Computed values

B4PAsSb2 in No. 25, substitutional silicon on the arsenic site (SiAs), substitution level 1/8
functional: r2SCAN+D3(BJ)+SOC
theoretical widest gap near the Fermi level: 0.288 eV
theoretical gap between filled and empty levels: 0.000 eV

Al3GaInN5 in No. 8
functional: HSE06
theoretical widest gap near the Fermi level: 3.131 eV
theoretical gap between filled and empty levels: 3.131 eV

Mo2SSe2Te in No. 156, substitutional iodine on the tellurium site (ITe), substitution level 1/4
functional: r2SCAN+rVV10
theoretical widest gap near the Fermi level: 0.646 eV
theoretical gap between filled and empty levels: 0.000 eV

RbC2N2I3 in Pmmn, Te substituting for I (1-fold site), 1 in 12
functional: HSE06
theoretical widest gap near the Fermi level: 2.198 eV
theoretical gap between filled and empty levels: 1.458 eV
net spin moment of the cell: 1 μB
largest spin moment on one atom: 0.197 μB

nickel orthovanadate in No. 64, substitutional indium on the nickel site (In_Ni) (site 2 of 2), substitution level 1/6
functional: HSE06
theoretical widest gap near the Fermi level: 2.560 eV
theoretical gap between filled and empty levels: 0.175 eV
net spin moment of the cell: 9 μB
largest spin moment on one atom: 1.713 μB
observed: undoped Ni3V2O8 (Kagome staircase, Cmce): band gap = 2.29 eV (single crystal, 300 K, optical absorption)

lithium cobalt(II) phosphate in No. 15, neutral oxygen vacancy defect (VO) (3-fold site), 42 atoms per supercell
functional: HSE06
theoretical widest gap near the Fermi level: 3.793 eV
theoretical gap between filled and empty levels: 3.793 eV
net spin moment of the cell: 18 μB
largest spin moment on one atom: 2.712 μB
observed: undoped LiCoPO4 (Pnma): optical gap = 4.6 eV (powder, main absorption edge in diffuse reflectance)

MnCd7As16 in C2, close pair
functional: HSE06
remark: doubtful
theoretical widest gap near the Fermi level: 0.945 eV
theoretical gap between filled and empty levels: 0.945 eV

In2Ga2AlN5 in Cm
functional: HSE06
theoretical widest gap near the Fermi level: 1.957 eV
theoretical gap between filled and empty levels: 1.957 eV

SnZrSe4 in No. 82, substitutional antimony on the tin site (SbSn), substitution level 1/5
functional: r2SCAN+D3(BJ)-ATM
theoretical widest gap near the Fermi level: 0.720 eV
theoretical gap between filled and empty levels: 0.064 eV

VInCsCl6 in No. 149, neutral vanadium interstitial, 27 atoms per supercell
functional: HSE06
remark: not the ground state
theoretical widest gap near the Fermi level: 0.795 eV
theoretical gap between filled and empty levels: 0.559 eV
net spin moment of the cell: 8 μB
largest spin moment on one atom: 2.586 μB

Cu2PtC6N8H6 in P-3m1, Ag substituting for Cu, 1 in 6
functional: HSE06+D3(BJ)
theoretical widest gap near the Fermi level: 3.865 eV
theoretical gap between filled and empty levels: 3.865 eV

CrVO4-type InPO4 in Cmcm, Hg substituting for In, 1 in 8
functional: r2SCAN
theoretical widest gap near the Fermi level: 2.976 eV
theoretical gap between filled and empty levels: 0.000 eV
observed: undoped InPO4 (Cmcm): band gap = 3.8 eV

ordered PbS0.2Se0.8 in No. 87, substitutional germanium on the lead site (GePb) (next to 2 S and 4 Se), substitution level 1/15
functional: HSE06
theoretical widest gap near the Fermi level: 0.785 eV
theoretical gap between filled and empty levels: 0.785 eV

CdAl2S3Se in P1
functional: r2SCAN+D4
theoretical widest gap near the Fermi level: 3.063 eV
theoretical gap between filled and empty levels: 3.063 eV

GaCuCl2I2 in No. 1, substitutional tellurium on the chlorine site (TeCl) (site 1 of 2), substitution level 1/12
functional: PBEsol
theoretical widest gap near the Fermi level: 1.403 eV
theoretical gap between filled and empty levels: 0.388 eV

cadmium diiodide, 2D form
functional: HISS
theoretical widest gap near the Fermi level: 3.881 eV
theoretical gap between filled and empty levels: 3.881 eV